At the DFT (r2SCAN) level, Mg2CrB6 in P6/mmm shows a heat of formation of -0.24 eV per atom.

At the DFT (r2SCAN) level, antifluorite dilithium telluride shows a heat of formation of -1.20 eV per atom. When it is measured, the formation enthalpy is -85 kcal/mol (298 K).

According to r2SCAN+D4, (HF)3(NF3) in R3 has a heat of formation of -1.18 eV per atom.

According to r2SCAN+rVV10, SrGeP2Se6 in P21 has an e_33,max of 0.29 C/m2, a d_33,max of 5.4 pC/N, a maximum longitudinal piezoelectric voltage coefficient of 53.1 mV m/N, a max. piezoelectric shear coefficient d_shear of 9.6 pC/N, a hydrostatic piezoelectric strain constant of 7.2 pC/N and a maximum thickness-extensional electromechanical coupling k_t² of 1.6 %.

According to at 1064 nm, r2SCAN carried to HSE06's gap by Miller's rule, Sr2H2ICl in P4mm has a maximum SHG coefficient d for parallel pump and harmonic polarizations at 1064 nm of 3.55 pm/V, a powder SHG coefficient at 1064 nm of 1.94 pm/V, a NLO FOM d²/n³ (phase-matched, 1064 nm) of 0.00 pm²/V² and an effective nonlinear optical coefficient at 1064 nm maximized over phase-matching directions of 0.00 pm/V.

At the hybrid DFT (HSE06) level, RbBrO3 (rubidium bromate) in R3m shows a calculated smallest direct gap of 5.40 eV.

At the DFT (r2SCAN) level, NaTaW2S6 in P-62m shows a total magnetic moment per atom of 0.00 μB per atom.

According to r2SCAN+rVV10, Na2B2Se7 in C2/c has a density of 4.03 g cm⁻³, an E_hull (compound itself excluded from the hull) of -17 meV atom⁻¹ and a cohesion energy of 3.57 eV per atom.

At the r2SCAN with independent particles and rev-vdW-DF2's gap, where absorption reaches 1 per μm level, InGa3SeS3 in P3m1 shows an absorption onset (α = 1 μm⁻¹) of 1.36 eV.

According to HSE06+D3, BiSCl (bismuth thiochloride) in Pmmn has a heat of formation of -0.69 eV per atom. Measurements on BiSCl (Pnma) find a formation enthalpy of -207.5 kJ/mol (powder, 298 K, decomposition pressure measurements).

At the r2SCAN+rVV10 level, TlSmS2 in R-3m shows a heat of formation of -1.71 eV per atom.

At the r2SCAN+rVV10 level, NaLiGa2Te4 in C2 shows a V/N of 31.6 Å³ per atom.

At the hybrid DFT (HSE06) level, paraelectric lithium metaniobate shows a total magnetic moment per atom of 0.00 μB per atom.

At the DFT (PBEsol) level, BaLaAu2Sb2 in P-6m2 shows a heat of formation of -0.96 eV per atom.

According to HSE06+D3, Na2HSI in R3m has a heat of formation of -1.08 eV per atom.

At the hybrid DFT (HSE06) level, LiNO2 in Imm2 shows a calculated smallest direct gap of 4.18 eV.